With DFT (PBEsol), we obtain for Sr2FeWO6 [Fm-3m, no. 225] a mean density of states in a window of roughly ±0.2 eV centred on E_F of 0.197 states/eV per atom, a spin polarization ratio near the Fermi energy of -99.99 % and a max. atomic spin moment m_s of 3.662 Bohr magnetons. When Sr2FeWO6 (P21/c) is measured, the ordered moment is 3.86 μB (for Fe, 10 K, neutron powder diffraction).